Task: estimate the HSE result for Cu₂CdIn₂Se₅ (copper cadmium indium selenide) [C222₁, No. 20].
Answer: average volume per atom 25.7 Å³ per atom

Q: What does r²SCAN give for ZnMn₆GeN₂ [P4/mmm, No. 123]?
A: The ΔHf is -0.38 eV/atom.

Q: What does r²SCAN give for ilmenite-type NbNaO₃?
A: The r2SCAN Boltzmann-transport lattice thermal conductivity κl along the best-conducting direction at 300 K is 6.10 W/m·K.

Task: estimate the HSE result for beta-NaFeO2-type SnMgN₂.
Answer: κph(300 K) along a from HSE06 Boltzmann transport calculations 46.24 W/m·K, b-axis lattice thermal conductivity at 300 K (HSE06, phonon BTE) 44.81 W/m·K, lattice thermal cond. κ_latt ∥ c (T = 300 K, HSE06, Boltzmann eq.) 48.97 W/m·K, MFP below which phonons contribute 50% of κ_lat at 300 K (HSE06, BTE) 408.9 nm, HSE06-BTE average κ_lat at 300 K with no isotope scattering 51.35 W/m·K and fractional four-phonon scattering rate Γ4/Γ_tot of heat-carrying phonons at 300 K from the HSE06 Boltzmann transport equation (BTE) 2.5 %

Task: estimate the HSE result for BaLa2O4 [Fd-3m].
Answer: calculated band gap Eg 4.86 eV

Task: estimate the ensemble Monte Carlo (on r2SCAN's valleys corrected by HSE06) result for Zn2Si2As3P [C2].
Answer: electron drift velocity at 100 kV/cm 0.87 10⁷ cm/s

Task: estimate the B3LYP result for BeMgGe₂As₄ [I4̄, No. 82].
Answer: ΔHf -0.29 eV/atom

Task: estimate the GGA-PBEsol result for o-RuScSi.
Answer: K0 164 GPa

Q: What does the bands' velocities (r2SCAN, with PBEsol's spin-orbit correction) give for intermetallic Hf₂ZnAl₃ [R3̄m, No. 166]?
A: The r²SCAN intraband plasma frequency with spin-orbit coupling correction, if any is 3.28 eV.

Q: What does HSE give for MgCd2ZnTe4 [I-4]?
A: The calculated band gap Eg is 2.06 eV.

Q: What does GGA-PBEsol give for intermetallic Ni₃Rh₅ [Cmmm, No. 65]?
A: The theoretical density is 11.48 g/cc, the formation energy with respect to competing phases is 62 meV/atom and the D(EF) is 1.65 per eV per atom.

Q: What does r2SCAN, static, by perturbation theory give for Sr3Y4O9 [R32]?
A: The max. static d_eff (all polarizations parallel) is 1.18 pm/V and the powder average of the second-order non-linear coefficient d at zero frequency is 0.814 pm/V.

Q: What does r²SCAN give for 10H-ZnS [P63mc]?
A: The r2SCAN Boltzmann-transport lattice thermal conductivity κl along the best-conducting direction at 300 K is 30.48 W/m·K.

Q: What does r2SCANh give for hexagonal La₂O₃ [P3̄m1, No. 164]?
A: The average volume per atom is 16.4 Å³ per atom.
As measured, La2O3 (Ia-3) has a volume of 18.62 Å³/atom (diffraction).

Q: What does GGA-PBEsol give for ScZr2N2 [Immm]?
A: The resistivity ρ at 300 K is 27.9 uOhm cm.

Task: estimate the r²SCAN result for a (112̄3) slab of PaV₃O₆ (protactinium vanadium oxide) [R3, No. 146] (remark: may be polar).
Answer: specific surface energy 1.51 J m-2

Q: What does r²SCAN give for a (0001) slab of Nb₂CAs MAX phase [P6₃/mmc, No. 194]?
A: The specific surface energy is 1.79 J m-2.

Q: What does r²SCAN give for a (114) slab of Fe₃Co₄Si (iron cobalt silicide) [I4/mmm, No. 139]?
A: The specific surface energy is 2.51 J m-2.

Task: estimate the HSE06+D3 result for zircon-type ScPO₄.
Answer: calculated lowest direct bandgap 7.13 eV, theoretical density 3.77 g/cc and formation energy with respect to competing phases -168 meV/atom
In the lab, ScPO4 (I41/amd) shows a density of 3.7 g/cm³ (tetragonal).

Q: What does Meep, on r2SCAN give for TiGeSi [Fdd2, No. 43]?
A: The polarization extinction ratio (PER) of the wire grid at 365 nm is 43.2 dB and the transmittance of the wire-grid polariser at a wavelength of 365 nm is 62 %.

Task: estimate the r2SCAN with independent particles and HSE06's gap, where absorption reaches 1 per μm result for Ba2HoTaO6 [I4/m] (gap: HSE06, wavelength: 589, thickness: 500).
Answer: absorption onset (α = 1 μm⁻¹) 5.23 eV

Q: What does the bands' velocities (r2SCAN, with PBEsol's spin-orbit correction) give for LuHfN₂ (lutetium hafnium nitride) [R3̄m, No. 166]?
A: The r²SCAN intraband plasma frequency with spin-orbit coupling correction, if any is 6.69 eV.

Task: estimate the HSE result for CaTiF₅ (calcium titanium fluoride) [C2/c, No. 15].
Answer: MFP below which phonons contribute 50% of κ_lat at 300 K (HSE06, BTE) 6.5 nm and fractional four-phonon scattering rate Γ4/Γ_tot of heat-carrying phonons at 300 K from the HSE06 Boltzmann transport equation (BTE) 29.2 %

Q: What does r²SCAN give for AgAuO₂ (silver gold oxide) [P2₁/c, No. 14]?
A: The magnetization M is 0.00 μB/atom.